Within DFT (PBE), InScYN3 (P3m1) (biaxially strained by +3% in the (0001) plane) is found to have a lattice constant a of 3.456 Å, a lattice constant c of 7.917 Å, a density of 5.894 g/cm³, a mean distance to the nearest neighbour of 2.365 Å, a shortest distance from In to its first shell of neighbours of 2.386 Å and a longest distance from In to its first shell of neighbours of 2.431 Å.
Hg2Cd3S2Te3 (Cm) was studied in DFT (LDA), where its formation energy equals -0.3 eV per atom.
Ti4CN3 (Cmmm) (biaxially strained by +1% in the (001) plane) was studied in DFT (PBEsol), where its density of states within about 0.2 eV of the Fermi level equals 0.357 states/eV per atom, its energy relative to the unstrained cell equals 3.474 meV/atom and its mean in-plane stress, positive in tension equals 5.982 GPa.
Within DFT (PBEsol), VWSe4 (P21/c) (FM state) is found to have a density of states within about 0.4 eV of the Fermi level of 0.607 states/eV per atom, a spin polarisation near the Fermi level of -2.21 % and a largest spin moment on one atom of 1.085 μB.
MgCdZn8Se10 (P3m1) (-1.5% biaxial strain in the (10-10) plane) was studied in DFT (PBEsol), where its volume equals 23 Å³ per atom.
MoNbTi2Si4 (Pmm2) was studied in PET-OMAD-S (machine-learned potential), where its bulk modulus equals 161 GPa.
Within DFT (r2SCAN), ordered SnSe0.25S0.75 (Pm) (remark: doubtful: it includes the strain energy of another functional's geometry) is found to have a formation energy of -0.5 eV per atom.
Within revPBE, Au2NaLa3O6 (C2/m) is found to have a volume of 21 Å³ per atom.
MnS (P63/mmc) was studied in MS2 (remark: not the ground state), where its calculated band gap equals 0.0 eV.
Within GW (G0W0@PBE), Ge3S2Se (P-3m1) (remark: doubtful: the gap is so narrow that the bands may be crossed or inverted) is found to have a calculated smallest direct gap of 0.145 eV.
Within DFT (PBE), Sn3CuAu2 (C2/m) (-2% uniaxial strain parallel to [010]) is found to have a calculated band gap of 0.0 eV.
Within DFT (PBEsol), ordered AlP0.5As0.5 (Ima2) is found to have a volume of 22 Å³ per atom.
cubic ZrBaO3 was studied in DFT (PBEsol), where its formation energy equals -3.4 eV per atom. In the lab, it shows a formation enthalpy of -423.2 kcal/mol (298 K).
Within DFT (PBEsol), ordered Ga1.5Al0.5O3 (Cm) (+1.5% [100]/[010] shear strain) is found to have a calculated band gap of 2.6 eV. Experimentally, Ga1.5Al0.5O3 (alloy, monoclinic beta, C2/m) has a band gap of 5.15 eV (film, XPS energy loss onset).
Within DFT (PBEsol), ordered Zr0.5Ti0.5Se2 (P2/m) is found to have a density of states within about 0.2 eV of the Fermi level of 0.168 states/eV per atom.
Within PET-OMat-S (machine-learned potential), Ti3SiO8 (C2/m) is found to have a volume of 10 Å³ per atom.
Within DFT (PBEsol), Hf7V (P-6m2) (on the lattice of Ti7V) is found to have a density of states within about 0.2 eV of the Fermi level of 0.895 states/eV per atom, a spin polarisation near the Fermi level of 16.39 % and a largest spin moment on one atom of 0.906 μB.
ZnCaO2 (R3m) was studied in DFT (PBEsol), where its volume equals 14 Å³ per atom.
TaLi5O5 (C2/m) (+1.6% uniaxial strain parallel to [100]) was studied in optB88-vdW, where its volume equals 10 Å³ per atom.
Al4ScYN6 (Cm) (biaxially strained by +1.5% in the (001) plane) was studied in DFT (r2SCAN), where its volume equals 10 Å³ per atom.
Al5GaAs6 (Pm) was studied in DFT (PBEsol), where its volume equals 23 Å³ per atom.
A two-dimensional crystal of Hf3Se5Te (-0.8% uniaxial strain along the shortest lattice vector) was studied in PET-OMAD-S (machine-learned potential), where its energy relative to the unstrained cell equals 0.420 meV/atom and its uniaxial stress, positive in tension equals -0.442 N/m.
Within PW91, a two-dimensional crystal of WTaS4 (+1.5% uniaxial strain along the shortest lattice vector) is found to have a calculated band gap of 0.0 eV.
Within DFT (PBE), ordered In0.75Ga0.25P (Cm) (biaxially strained by +1% in the (100) plane) is found to have a hole mass (harmonic mean over directions) of 0.125 m_e, an energy relative to the unstrained cell of 2.051 meV/atom and a mean in-plane stress, positive in tension of 1.335 GPa.
ordered Sc0.5In0.5N (P4/mmm) (+1% uniaxial strain parallel to [001]) was studied in DFT (PBEsol), where its energy relative to the unstrained cell equals 0.789 meV/atom and its uniaxial stress, positive in tension equals 2.268 GPa.
Within DFT (PBEsol), AlInSc2N4 (P2/m) is found to have an elastic Debye temperature of 724.6 K.
Zn2SiO4 (I-42m) was studied in PET-OMat-S (machine-learned potential), where its lowest optical phonon at the zone centre (negative if imaginary) equals 135.7 cm⁻¹.
Within GLLB-SC, Bi2Cd2S4IBr (Cm) (biaxially strained by +3.6% in the (001) plane) is found to have a calculated band gap of 3.0 eV.
Within PET-OMAD-S (machine-learned potential), SbIn2As3 (P-6m2) is found to have a volume of 23 Å³ per atom.
ordered Ge1.5Si1.5N4 (R3) (+1.5% [0001]/[11-20] shear strain) was studied in AM05 (remark: doubtful), where its hole mass (harmonic mean over directions) equals 1.253 m_e.
ordered Hf0.75Ti0.25N (Pm-3m) (biaxially strained by +3% in the (001) plane) was studied in DFT (PBEsol), where its density of states within about 0.2 eV of the Fermi level equals 0.390 states/eV per atom, its energy relative to the unstrained cell equals 35.76 meV/atom and its mean in-plane stress, positive in tension equals 16.96 GPa.
Within RPBE, MoWN (P2/m) is found to have a density of states within about 0.2 eV of the Fermi level of 0.571 states/eV per atom.